Computed values

Within r2SCAN+D3(BJ), C17H22B10 [P-1] (remark: doubtful) is found to have an electron effective mass m* of 5.66 m_e.
scheelite-type LuVO4 was studied in DFT-HSE06, where its cell length a equals 4.982 angstrom, its lattice parameter c equals 11.07 angstrom, its density ρ equals 7.006 g/cm³ and its ⟨dNN⟩ equals 1.815 angstrom. In the lab, LuVO4 (zircon-type, I41/amd) shows a density of 6.266 g/cm³ (single crystal, 296 K, X-ray density, single-crystal X-ray diffraction).
Within PET-OMat-S (machine-learned potential), Hg2Zn2S3Te [P4mm, No. 99] is found to have an E_form of -0.18 eV atom⁻¹.
Within PET-OMat-S (machine-learned potential), Zr3Si5C8 [P3m1, No. 156] is found to have an E_form of -0.03 eV atom⁻¹.
W2CoPt9 [P4/mmm, No. 123] was studied in DFT-r2SCAN, where its E_form equals -0.16 eV atom⁻¹.
Within DFT-r2SCAN, GeSn8C [R3m, No. 160] (under 1.5 GPa) is found to have a DOS near EF (about ±0.2 eV) of 0.204 states/eV per atom.
Within r2SCAN+rVV10, CaCrCoC2 [I-4m2] is found to have a magnetization M of 0.28 Bohr magnetons per atom.
Within DFT-r2SCAN, HfSiO4 [I41/amd] (-0.75% uniaxial strain along [110]) is found to have a calculated smallest valence-to-conduction band gap at the same k-point of 6.419 eV.
Within DFT-HSE06, Li2UO4 [Cmmm] is found to have a cell volume per atom of 13.0 Å3/atom. As measured, Li2UO4 (Pnma) has a volume of 11.73 Å³/atom (diffraction).
CdFeC2O6 [R-3] (spins alternating (10-10) planes) was studied in DFT-PBEsol, where its cell volume per atom equals 10.4 Å3/atom.
Within N12-SX, HfZr3Se6Te2 [P3m1, No. 156] is found to have a DOS near EF (about ±0.4 eV) of 0.124 states/eV per atom.
In4NAs3 [Pmm2, No. 25] ((001) in-plane biaxial strain of -0.75%) was studied in SevenNet-0 (machine-learned potential), where its E(ε) − E(0) equals 0.520 meV per atom and its mean in-plane normal stress in the tension-positive convention equals -0.431 GPa.
Within DFT-HSE06, Co3PdSe4S4 [C2/m, No. 12] is found to have a DOS near EF (about ±0.4 eV) of 0.307 states/eV per atom.
Within DFT-r2SCAN, MnP-type PdSn (uniaxial strain ε = -0.75% along [100]) is found to have a DOS near EF (about ±0.2 eV) of 0.234 states/eV per atom, an E(ε) − E(0) of 0.182 meV per atom and a uniaxial stress (+ tensile, − compressive) of -0.514 GPa.
Within DFT-PBEsol, Bi2SO5 [Cm, No. 8] (under 5 GPa) (remark: doubtful: it relaxed to a cell whose proportions differ from the given one's by over 8%) is found to have a cell volume per atom of 13.0 Å3/atom.
Within PET-MAD-S 1.6 (machine-learned potential), Ba2SnIn [Cm, No. 8] (uniaxial strain ε = -3% along [100]) is found to have an E(ε) − E(0) of 4.166 meV per atom and a uniaxial stress (+ tensile, − compressive) of -0.979 GPa.